First-principles data

Q: What does HSE give for Hf2Al in P-62m (remark: without LO-TO splitting)?
A: The highest zone-center phonon is 339 cm⁻¹.

Q: What does HSE06+D3(BJ) give for CdI2-type Te2Ti (ε_[1-100] = +0.5%, uniaxial) (remark: without LO-TO splitting)?
A: The highest zone-center phonon is 313 cm⁻¹.

Task: estimate the rVV10 result for WMo3Se8 in P-6m2 (-1.5% uniaxial strain along [11-20]) (remark: without LO-TO splitting).
Answer: highest zone-center phonon 332 cm⁻¹

Q: What does r²SCAN give for F7LuRbY in Amm2, No. 38 (remark: without LO-TO splitting)?
A: The highest zone-center phonon is 515 cm⁻¹.

Q: What does r²SCAN give for ilmenite-type NaNbO3 in R-3 (-2% biaxial strain in the (0001) plane) (remark: without LO-TO splitting)?
A: The highest zone-center phonon is 814 cm⁻¹.

Task: estimate the GGA-PBEsol result for CoPdNi4 in Cmmm (remark: without LO-TO splitting).
Answer: highest zone-center phonon 278 cm⁻¹

Q: What does DFT-LDA give for RbCaCO3F in P-6m2 (on the lattice of RbSrCO3F) (remark: without LO-TO splitting)?
A: The highest zone-center phonon is 1460 cm⁻¹.

Task: estimate the GGA-PBEsol result for AgBa2O4 in I4/mmm, No. 139 (remark: without LO-TO splitting).
Answer: highest zone-center phonon 553 cm⁻¹

Task: estimate the r²SCAN result for In2Al2N3Sb in Cm (remark: without LO-TO splitting).
Answer: highest zone-center phonon 698 cm⁻¹

Task: estimate the GGA-PBEsol result for Pb3Se2Sn3Te4 in C2/m, No. 12 (remark: without LO-TO splitting).
Answer: highest zone-center phonon 121 cm⁻¹

Q: What does SevenNet-l3i5 (machine-learned potential) give for Al2LaMgPt2 in P-3m1, No. 164 (remark: without LO-TO splitting)?
A: The highest zone-center phonon is 279 cm⁻¹.

Q: What does GGA-PBEsol give for Fe3Ni in P63/mmc, No. 194 (remark: not the ground state; doubtful: the run may have ended in a false, metastable or unconverged electronic or spin state; without LO-TO splitting)?
A: The highest zone-center phonon is 312 cm⁻¹.

Task: estimate the PET-OMat-S (machine-learned potential) result for BaSi2Zn2 in P-3m1, No. 164 (remark: without LO-TO splitting).
Answer: highest zone-center phonon 275 cm⁻¹

Q: What does r²SCAN give for periclase (MgO) (ε_[111] = +0.5%, uniaxial) (remark: without LO-TO splitting)?
A: The highest zone-center phonon is 404 cm⁻¹.
When unstrained MgO (rocksalt, Fm-3m) is measured, the highest zone-centre phonon is 396 cm⁻¹ (single crystal, 300 K, infrared spectroscopic ellipsometry).

Task: estimate the r²SCAN result for In6As5N in P31m (remark: without LO-TO splitting).
Answer: highest zone-center phonon 483 cm⁻¹

Q: What does PET-MAD-S 1.6 (machine-learned potential) give for Ge4ScV4Zr3 in I4mm, No. 107 (remark: without LO-TO splitting)?
A: The highest zone-center phonon is 295 cm⁻¹.

Q: What does HSE give for SSe4Sr5 in I4/mmm, No. 139 (1 GPa) (remark: without LO-TO splitting)?
A: The highest zone-center phonon is 238 cm⁻¹.

Q: What does GGA-PBEsol give for AgS4Sn2Y in P2/m, No. 10 (remark: without LO-TO splitting)?
A: The highest zone-center phonon is 280 cm⁻¹.

Task: estimate the GGA-PBEsol result for CdPdSr in P-6m2, No. 187 (remark: without LO-TO splitting).
Answer: highest zone-center phonon 165 cm⁻¹

Q: What does r²SCAN give for Ag4GeS6Si in Cm, No. 8 (remark: without LO-TO splitting)?
A: The highest zone-center phonon is 568 cm⁻¹.

Task: estimate the r²SCAN result for F6SrZn2 in C2/m, No. 12 (biaxially strained by -1.2% in the (001) plane) (remark: without LO-TO splitting).
Answer: highest zone-center phonon 469 cm⁻¹

Q: What does GGA-PBEsol give for β-N4Si3 (biaxially strained by +0.5% in the (0001) plane) (remark: without LO-TO splitting)?
A: The highest zone-center phonon is 1032 cm⁻¹.
In the lab, unstrained N4Si3 (P63/m) shows a highest zone-centre phonon of 1047 cm⁻¹ (Raman).

Q: What does non-SCC DFTB (tight binding) give for C3Si5 in R3m, No. 160 (ε_[0001] = +1%, uniaxial) (remark: doubtful: it relaxed to a cell whose proportions differ from the given one's by over 8%; without LO-TO splitting)?
A: The highest zone-center phonon is 1013 cm⁻¹.

Q: What does PET-MAD-S 1.6 (machine-learned potential) give for Pt2SnY in Fm-3m, No. 225 (remark: without LO-TO splitting)?
A: The highest zone-center phonon is 170 cm⁻¹.